crystal & space group & case & theory & remark & result & lab value \\
\hline
Mg on amorphous HfO2 & - & - & r2SCAN with HSE06 band edges & a learned potential made the glass; doubtful & p-type Schottky barrier 4.64 eV & - \\
InAs/Al0.625Ga0.375As0.5625Sb0.4375 on InP(001) & - & - & HSE06+SOC & - & CBO (Al0.625Ga0.375As0.5625Sb0.4375 relative to InAs) 1.17 eV; VBO (InAs relative to Al0.625Ga0.375As0.5625Sb0.4375) 0.0530 eV; calculated band gap of InAs 0.319 eV; calculated band gap of Al0.625Ga0.375As0.5625Sb0.4375 1.54 eV & - \\
tetragonal AlInAs2(001) [zincblende (100)] on orthorhombic SrSnO3(010) & - & - & r2SCAN+rVV10 with HSE06 band edges & - & VBO (AlInAs2 relative to SrSnO3) 2.33 eV; CBO (AlInAs2 relative to SrSnO3) 0.151 eV & - \\
Re on amorphous Al2O3 & - & - & r2SCAN with HSE06 band edges & a learned potential made the glass; doubtful & p-type Schottky barrier 4.01 eV & - \\
orthorhombic CaSO4(001)/tetragonal YPO4(100), fit 2 & - & - & r2SCAN+rVV10 & - & work of separation per unit area 0.764 J/m^2; shortest distance across the interface 2.35 angstrom; interface dipole 0.119 eV & - \\
tetragonal TiAl(101)/hexagonal AlN(11-20) & - & - & r2SCAN+rVV10 with HSE06 band edges & this method failed a lab check: a barrier's change between two metals on one substrate & n-type Schottky barrier 2.65 eV; p-type Schottky barrier 2.99 eV & - \\
P-3m1 MgO2H2(0001) on F-43m GaSb(111)A & - & - & r2SCAN+rVV10 with HSE06 band edges & - & VBO (MgO2H2 relative to GaSb) -1.98 eV; CBO (MgO2H2 relative to GaSb) 3.95 eV & - \\
cubic NaF(100) on orthorhombic CsS(011) & - & - & r2SCAN+rVV10 with HSE06 band edges & - & VBO (NaF relative to CsS) -4.63 eV; CBO (NaF relative to CsS) 1.50 eV & - \\
Pnma LaCrO3(001) on Pna21 CdP2(100) & - & - & r2SCAN+rVV10 & - & work of separation per unit area 1.02 J/m^2; shortest distance across the interface 2.21 angstrom; interface dipole -0.209 eV & - \\
Pbam Ru5Si3(100) on R-3c GaF3(0001) & - & - & r2SCAN+rVV10 with HSE06 band edges & this method failed a lab check: a barrier's change between two metals on one substrate & n-type Schottky barrier 2.15 eV; p-type Schottky barrier 5.61 eV & - \\
Fm-3m NaH(100) on I4/mmm Sr4As2O(001) & - & - & r2SCAN+rVV10 & - & work of separation per unit area 0.382 J/m^2; shortest distance across the interface 2.64 angstrom; interface dipole -0.222 eV & - \\
As(01-12)/ML SnO junction & - & - & r2SCAN+rVV10 & - & unrelaxed separation energy per unit area 0.291 J/m^2; interfacial separation d_int 3.46 angstrom; WF of the contact 4.45 eV; vacuum level shift on adding the 2D layer -0.211 eV & - \\
NbP & P-6m2 & - & r²SCAN & - & calculated electronic band gap 0.00 eV & NbP (non-centrosymmetric tetragonal, I41md): band gap 0 eV (metallic, no gap) \\
F-43m GaP(110) on I4/m Ga2Te5(101) & - & - & r2SCAN+rVV10 & - & work of separation per unit area 0.914 J/m^2; shortest distance across the interface 2.37 angstrom; interface dipole 0.112 eV & - \\
Ti6Ga3N2 & #193 & - & r²SCAN & - & shear modulus of elasticity 51 GPa; Young modulus 136 GPa & - \\
Ni2Ge/CdSe(0001) interface & - & - & r2SCAN with HSE06 band edges & this method failed a lab check: a barrier's change between two contacts on one III–V crystal; this method failed a lab check: a barrier's change between two nitrides or other such compounds on Si or Ge & n-type Schottky barrier -0.413 eV; p-type Schottky barrier 1.83 eV & - \\
Fm-3m CaSe(100) on Pm-3m BaSnO3(100) & - & - & r2SCAN+rVV10 & - & work of separation per unit area 1.83 J/m^2; shortest distance across the interface 2.59 angstrom; interface dipole 0.525 eV & - \\
LaErIr2 & #123 & (211) surface & PBEsol & - & work function φ 2.90 eV & - \\
cubic CaF2(111) on cubic BaF2(111) & - & - & r2SCAN+rVV10 with HSE06 band edges & - & VBO (CaF2 relative to BaF2) -0.408 eV; CBO (CaF2 relative to BaF2) 0.249 eV & - \\
half-Heusler DyNiSb(100) on cubic SrZrO3(100) & - & - & r2SCAN+rVV10 with HSE06 band edges & 4f levels left out & VBO (DyNiSb relative to SrZrO3) 3.60 eV; CBO (DyNiSb relative to SrZrO3) -0.816 eV & - \\
Sn0.125Ge0.875–Si heterointerface, pseudomorphic on Si0.03Ge0.97(110) & - & - & HSE06+SOC & - & CBO (Si relative to Sn0.125Ge0.875) -0.246 eV; VBO (Sn0.125Ge0.875 relative to Si) 0.848 eV; calculated band gap of Sn0.125Ge0.875 0.253 eV; calculated band gap of Si 0.855 eV & - \\
Sb/Si(001) interface & - & - & r2SCAN with HSE06 band edges & - & n-type Schottky barrier 0.231 eV; p-type Schottky barrier 0.888 eV & Sb on Si: Schottky barrier for electrons 0.3 eV (100 to 200 K, n-type, polycrystalline contact, (111) and (100) faces, C-V), Schottky barrier for holes 0.19 eV ((100) face, p-type Si, core-level photoemission) \\
cubic ZrN(100)/cubic NbN(100) & - & - & r2SCAN+rVV10 & - & work of separation per unit area 3.29 J/m^2; shortest distance across the interface 2.19 angstrom; Φ(ZrN) − Φ(NbN) -1.20 eV & - \\
orthorhombic ScAlN2(010) [wurtzite (10-10)]/cubic C(100) & - & - & r2SCAN+rVV10 & - & work of separation per unit area 2.75 J/m^2; shortest distance across the interface 1.52 angstrom; interface dipole -3.43 eV & - \\